DFT results

[DFT-r2SCAN] BaFGaO₄Sr₂ [I4/mcm, No. 140]: electron effective mass = 0.41 m_e
[HSEsol] C₄H₉N₇ [P2₁/m, No. 11], at 4 GPa (remark: doubtful): electron effective mass = 2.70 m_e
[DFT-r2SCAN] ZnTe (zinc telluride) [P6₄22, No. 181], -3% biaxial strain in the (10-10) plane, other dimensions held: electron effective mass = 0.24 m_e [measured: unstrained ZnTe (F-43m): electron mass = 0.13 m_e]
[HSE06+D3] Ne (neon) [Im3̄m, No. 229]: electron effective mass = 0.77 m_e [measured: Ne (solid, Fm-3m): electron mass = 0.5 m_e (from Wannier series of CH3I impurity, impurity exciton spectra)]
[DFT-r2SCAN] Ga5Al3Se7S [P3m1], at 1 GPa: electron effective mass = 0.60 m_e
[mBJ] Al3N2P [Cmc21]: electron effective mass = 0.43 m_e
[DFT (LDA)] BrISn [Pnma, No. 62]: electron effective mass = 0.39 m_e
[DFT-HSE06] AgAlMgSe₃ [Cm, No. 8], -3% uniaxial strain along [010]: electron effective mass = 0.18 m_e
[DFT-PBEsol] ordered LiAlSe₀.₅Te₁.₅ [C2, No. 5]: electron effective mass = 0.36 m_e
[DFT-r2SCAN] Ag₃AuK₄S₈Zr₂ [C2, No. 5], +1.6% uniaxial strain along [001]: electron effective mass = 0.40 m_e
[DFT-HSE06] double perovskite Ba2YSbO6 [Fm-3m]: electron effective mass = 0.39 m_e
[DFT (LDA)] TiNBr (titanium nitride bromide) [R3̄m, No. 166], +0.75% biaxial strain in the (0001) plane: electron effective mass = 1.36 m_e